Ca₂Ni₃Ga intermetallic (R3̄m) by HSE -> mean atomic volume 16.3 Å3/atom
post-perovskite CaPtO₃ by r²SCAN -> mean atomic volume 11.5 Å3/atom; vs measured: volume = 11.40 Å³/atom (diffraction)
trigonal BaSi2 (P-3m1) by MS-PBEl -> mean atomic volume 25.7 Å3/atom; vs measured: volume = 25.20 Å³/atom (diffraction)
2H-niobium(IV) selenide, +2% uniaxial strain along [11-20] by HSE06+D3(BJ) -> mean atomic volume 20.8 Å3/atom; vs measured: unstrained NbSe2 (P63/mmc): volume = 21.44 Å³/atom (diffraction)
In₃GaTeSe₃ (R3m), -0.8% uniaxial strain along [11-20] by HSE06+D3 -> mean atomic volume 30.1 Å3/atom
wurtzite ZnSe (P63mc), -1.5% uniaxial strain along [11-20] by SOGGA11 -> mean atomic volume 24.0 Å3/atom; vs measured: unstrained ZnSe (P63mc): volume = 22.39 Å³/atom (diffraction)
BaIn₆Al₂ intermetallic (P4/mmm) by GGA-PBEsol -> mean atomic volume 25.8 Å3/atom
GeSi7 (I-42m) by GFN1-xTB (tight binding) -> mean atomic volume 22.3 Å3/atom